Calculated properties

Experimentally, YS (Fm-3m) has a bulk modulus of 93 GPa (powder, high-pressure energy-dispersive XRD). Within MACE-MPA-0 (machine-learned potential), rock-salt yttrium monosulfide [Fm-3m, cubic] is found to have a K0 of 90 GPa.

Within LDA, Mo2Se3Te [P3m1] (-1.5% uniaxial strain along [11-20]) is found to have a V/N of 20.4 Å3/atom.

AuC6 [P6/mmm] was studied in PBEsol, where its average DOS within approximately ±0.2 eV of the Fermi level equals 0.194 states/eV per atom.

When unstrained HfO2 (phase not stated) is measured, the smallest direct gap is 5.9 eV. anatase hafnium oxide (-3% equibiaxial strain in (001)) was studied in GW (G₀W₀@PBE), where its theoretical minimum vertical band gap equals 6.790 eV.

GeMoO5 [Pmn21, orthorhombic] (uniaxially strained by +3% along [010]) was studied in PET-OMat-S (machine-learned potential), where its V/N equals 12.9 Å3/atom.

CoNi3Si8 [Pmmm, orthorhombic] (-0.75% equibiaxial strain in (001)) was studied in GFN1-xTB (tight binding), where its V/N equals 14.5 Å3/atom.

Within PBEsol, HfZn3 [Pm-3m] is found to have a K0 of 116 GPa.

In the lab, unstrained SnO2 (rutile, P42/mnm) shows a band gap of 3.5 eV. Within GLLB-SC, SnO2 (tin dioxide) [P42/mnm, tetragonal] (constrained to the TiO2 lattice) is found to have a theoretical minimum vertical band gap of 5.839 eV.

Within r2SCAN, In2Sn [Fm-3m, cubic] is found to have a theoretical band-gap energy of 0.00 eV.

rutile titanium dioxide (at 10 GPa) was studied in PBEsol (remark: doubtful: it includes the strain energy of another functional's geometry), where its ΔH relative to P21/c equals 50.43 meV/atom.

InGaSe2 [P4/mmm, tetragonal] was studied in LDA (remark: without LO-TO splitting), where its top zone-centre optical mode equals 169 cm^-1.

TiAlC2 [P4/mmm, tetragonal] was studied in LDA, where its V/N equals 9.6 Å3/atom.

Ca2Pd2Ge [Fdd2, orthorhombic] (-0.5% equibiaxial strain in (100)) was studied in CHGNet 0.3.0 (machine-learned potential), where its V/N equals 21.7 Å3/atom.

Within r2SCAN, HfGeSi2O8 [P3m1, trigonal] is found to have a conduction-band effective mass of 0.67 m_0.

Within r2SCAN, W2Ta3 [Fmmm, orthorhombic] is found to have a density ρ of 17.72 g/cm^3, an average nearest-neighbor distance ⟨dNN⟩ of 2.751 Å, an a-axis lattice constant of 3.226 Å, a b of 4.632 Å, a cell length c of 22.85 Å and an avg. NN distance at the Ta site (8 neighbors) of 2.831 Å.

HfAlC2 [R-3m, rhombohedral] (+2% equibiaxial strain in (0001)) was studied in MACE-MPA-0 (machine-learned potential), where its V/N equals 11.8 Å3/atom.